C2H6Hg (P21/c)
functional: HSE06+D3
remark: doubtful
me*: 1.04 m₀

C2H4N2O2 (P21/c, #14), under 1.5 GPa pressure
functional: LDA
calculated E_gap: 3.54 eV

IrPd2 (I4/mmm, #139), under 4 GPa pressure
functional: HSE06
calculated E_gap: 0.00 eV

Sc3Au4 (I4/mmm, #139)
functional: HSE06
near-Fermi-level density of states (DOS, window half-width ≈ 0.2 eV): 0.546 states/eV per atom

Pd8Ag3 (C2/m, #12)
functional: EAM (force field)
lowest optical-branch frequency at the BZ center (negative for an imaginary mode): 58.57 cm-1

WMn2 (Fd-3m, #227)
functional: PBEsol
lowest optical-branch frequency at the BZ center (negative for an imaginary mode): 117.3 cm-1

TeI4 (I41/amd), +2.25% uniaxial strain along [001], other dimensions held
functional: PBE0@PBE
calculated E_gap: 3.11 eV

Ta4Mo3 (I4/mmm, #139)
functional: PBEsol
near-Fermi-level density of states (DOS, window half-width ≈ 0.2 eV): 0.802 states/eV per atom

C7H7NO2S4 (P21/c, #14), under 1 GPa pressure
functional: r²SCAN+D4
remark: doubtful
me*: 3.52 m₀

InMn2Rh3 (P4/mmm), +0.8% uniaxial strain along [001]
functional: PBEsol
mean transverse strain ε_trans: -0.291 %

hcp titanium, -0.5% equibiaxial strain in (11-20)
functional: PET-OMat-S (machine-learned potential)
E_strain: 0.594 meV/atom
direction-averaged in-plane stress σip (positive for tension): -1.099 GPa

Gd3Sn7 (Cmmm, #65)
functional: r2SCAN
volume: 26.4 Å3/atom
experiment: volume 25.91 Å³/atom (diffraction)

GeSnO3 (Pm-3m)
functional: mBJ
optical absorption threshold at 10 per micron: 3.866 eV
589 nm reflectivity: 18.09 %
refractive index at 589 nm: 2.480
optical constant k at λ = 589 nm: 0.000
refractive index at 193 nm: 0.947
optical constant k at λ = 193 nm: 1.954

Pd2Co3In3 (P-62m, #189)
functional: MACE-MPA-0 (machine-learned potential)
E_form: 0.05 eV/atom

PdAu2In4 (R-3m)
functional: PBEsol
near-Fermi-level density of states (DOS, window half-width ≈ 0.2 eV): 0.373 states/eV per atom

Mo3WTe8 (Imm2, #44), +1.5% equibiaxial strain in (010)
functional: MS2
orientationally averaged effective hole mass (harmonic average): 1.295 m₀

CaTiSeO6 (P-31m)
functional: MGGAC
near-Fermi-level density of states (DOS, window half-width ≈ 0.4 eV): 0.410 states/eV per atom
degree of spin polarisation around EF: -52.27 %
largest on-site spin moment: 0.170 Bohr magnetons

WZrS2Se2 (P3m1, #156)
functional: r²SCAN+rVV10
mass density: 6.284 g/cc
average nearest-neighbour interatomic distance: 2.554 Å
a-axis length: 3.520 Å
lattice constant c: 12.24 Å
avg. NN distance at the Zr site (6 neighbors): 2.539 Å

Sn2ZrS6, atomically thin sheet
functional: PBEsol
remark: without LO-TO splitting
highest phonon wavenumber at q = 0 (without LO–TO splitting): 349 cm-1

Ti4CoHg (P4/mmm, #123)
functional: MACE-MPA-0 (machine-learned potential)
lowest optical-branch frequency at the BZ center (negative for an imaginary mode): 60.57 cm-1

Nb3Ir3Ge2Si (P-62m)
functional: PBEsol+DMFT
largest long-lived d-shell local moment in the paramagnetic state: 0.187 Bohr magnetons
largest instantaneous d-shell moment m_inst: 1.747 Bohr magnetons
QP mass enhancement: 1.094

La3Cu3Sb4 (I-43d, #220), under 6 GPa pressure
functional: BLYP+D3(BJ)
calculated E_gap: 0.27 eV

SnGe4Te5 (Cm, #8), ε_[100] = +2%, uniaxial
functional: PBE0@PBE
calculated E_gap: 1.08 eV

Cs3Rb3Bi2 (P3m1, #156), (0001)-plane biaxial strain: +1.6%, cell clamped out of plane
functional: vdW-DF2
near-Fermi-level density of states (DOS, window half-width ≈ 0.2 eV): 0.795 states/eV per atom